crystal, space group, case, theory, remark, work function Φ [eV], lab value
beta-brass (CuZn), -, "(110) facet, d_slab = 8.4 Å", DFT (LDA), -, 4.60, -
W2GeSi3 (010) surface, #38, d_slab = 9.2 Å, DFT-PBEsol, -, 4.48, -
Cu4SO3, -, two-dimensional crystal, DFT-PBEsol, -, 5.08, -
SnPbGe2 (100) surface, #31, d_slab = 8.8 Å, rev-vdW-DF2, -, 4.57, -
MoFeAl (100) surface, #107, d_slab = 7.1 Å, DFT-PBEsol, doubtful, 3.99, -
HfCd, -, "film, in (110) orientation,, ~9 Å thick ({100} of the parent cubic lattice)", DFT-r2SCAN, -, 3.81, -
InSbSe2Te, -, "Sn substituting for Sb in a sheet, 25% Sn", DFT-PBEsol, doubtful, 5.17, -
B2 NiAl (110) surface, -, d_slab = 12.3 Å, DFT-PBE, -, 4.77, "work function = 4.81 eV (CsCl structure (B2), (110) face, photoemission low-energy cutoff)"
MnP-type PdSi (100) surface, -, d_slab = 11.2 Å, DFT-r2SCAN, -, 4.93, -
Pd, Fm-3m, "(110) surface, 8.2 Å film", PBE+rVV10L, -, 4.89, "work function = 5.2 eV (single crystal, (110) face, photoemission)"
TaVN2 (100) surface, #44, d_slab = 5.7 Å, DFT-r2SCAN, -, 4.38, -
WIrO4 (010) surface, #65, d_slab = 9.9 Å, DFT (LDA), -, 5.02, -